TiNbPd8 (P4/m), at 6 GPa by HSE06 => theoretical band gap 0.00 eV
ordered RuSi0.75Ge0.25 (R3, No. 146), uniaxial [1-100] strain of +1.2% by TASK => theoretical band gap 0.20 eV
SeO2 (P212121, No. 19), P = 2 GPa by HSE06+D3 => theoretical band gap 4.88 eV
Nb2Co2GaAs (I-42d) by HSE06 => theoretical band gap 1.13 eV
Cu2In2SiGeSe8 (C2) by HSE06 => theoretical band gap 1.93 eV
In3P2Sb (I4/mmm, No. 139), P = 3 GPa by HISS => theoretical band gap 0.00 eV
SrMnAgP (P4/nmm) by HSE06 => theoretical band gap 0.00 eV
La2SbSe (Fd-3m, No. 227), ε_biax = +2.4% in the (001) plane by HSE06 => theoretical band gap 0.00 eV
6H-ZnS by PBEsol0 => theoretical band gap 3.86 eV [lab value: band gap 3.84 eV (6H)]
Au4Cu3In (I4/mmm, No. 139), uniaxial [100] strain of +2.4% by HSE06 => theoretical band gap 0.00 eV
Ge2Si7C (R3m, No. 160) by r2SCAN => theoretical band gap 0.00 eV
Au5Pd (P4/mmm, No. 123) by HSE06 => theoretical band gap 0.00 eV
orthorhombic-I ZrO2, ε_biax = +0.8% in the (001) plane by GW (G0W0@HSE06) => theoretical band gap 5.66 eV [lab value: unstrained ZrO2 (phase not stated): band gap 5.8 eV]
Ta6FeAl2 (P-62m, No. 189), cell parameters taken from Zr6FeAl2 by PBEsol+DMFT => theoretical band gap 0.00 eV
L21 FeCo2Ga, ε_biax = -1.6% in the (001) plane by mBEEF => theoretical band gap 0.00 eV [lab value: unstrained FeCo2Ga (Fm-3m): band gap 0 eV (metallic, no gap)]
CrFe3Te4 (P-43m, No. 215), -3% (001) biaxial strain, out-of-plane dimension fixed by r2SCAN => theoretical band gap 0.00 eV
Mg7S3Te4 (R3m, No. 160) by BEEF-vdW => theoretical band gap 1.64 eV
Ta7Mo (R-3m), +3.6% uniaxial strain along [1-100] by LAK => theoretical band gap 0.00 eV
Co5Ti6 (Immm, No. 71) by HSEsol => theoretical band gap 0.00 eV
Cr2TiVN4 (Cm, No. 8) by PBEsol => theoretical band gap 0.00 eV
AgS2TaO7 (Cmcm, No. 63), ε_biax = -1.6% in the (100) plane by HSE06+D3(BJ) => theoretical band gap 3.53 eV
TlSnSbBr6 (P312, No. 149), ε_biax = -2.4% in the (0001) plane by r2SCAN+rVV10 => theoretical band gap 2.27 eV
SbAs3Te6 (P21/m, No. 11), ε_biax = +3.6% in the (001) plane by r2SCAN0 => theoretical band gap 1.38 eV
Sc2Ni6B (Fm-3m, No. 225), uniaxial [110] strain of +0.8% by PBEsol => theoretical band gap 0.00 eV